How well do first-principles methods describe RbAg5Se3 (P4/nbm)?

Volume: measured: 22.83 Å³/atom (diffraction) | calculated: r2SCAN+rVV10 22.24 Å³/atom; DFT-r2SCAN 22.92 Å³/atom; r2SCANh 22.97 Å³/atom